Task: estimate the hybrid DFT (HSE06) result for the (100) surface of Rh3Al (I4/mmm) (7.6 Å film) (remark: doubtful: it includes the strain energy of another functional's geometry).
Answer: E$_{surf}$ 2.47 J/m^2

Q: What does GFN1-xTB (tight binding) give for a neutral H interstitial in Zr5S2 (P-1) (28-atom cell)?
A: The electronic density of states near the Fermi level (within about 0.4 eV) is 2.860 states/eV per atom.

Task: estimate the DFT-LDA result for ZnMoO$_4$ (P2/c).
Answer: computed largest gap near E$_F$ 2.163 eV and computed E$_{gap}$ (HOMO-LUMO) 2.163 eV
Measurements on it find an optical gap of 3.17 eV (at an unstated temperature, by optical absorption, on a powder of microcrystals).

Task: estimate the DFT (PBEsol) result for Ta4NbW11 (P-4m2).
Answer: electronic density of states near the Fermi level (within about 0.4 eV) 0.447 states/eV per atom

Q: What does r2SCAN+D3(BJ)-ATM give for scheelite-type ScVO$_4$?
A: The mean atomic volume is 10.3 Å³ per atom.
When ScVO4 (I41/amd) is measured, the volume is 11.79 Å³/atom (296 K, diffraction).

Task: estimate the DFT (r2SCAN) result for a (100)-oriented surface of NbCoP (Pnma) (film thickness 9.1 Å).
Answer: electronic density of states near the Fermi level (within about 0.2 eV) 0.839 states/eV per atom

Q: What does BLYP give for the (0001) surface of 9R Li (R-3m) (7.4 Å film) (remark: doubtful: it includes the strain energy of another functional's geometry)?
A: The E$_{surf}$ is 0.35 J/m^2.

Task: estimate the MACE-MPA-0 (machine-learned potential) result for Ti$_2$Ru$_3$Al (P4/mmm).
Answer: mean atomic volume 14.2 Å³ per atom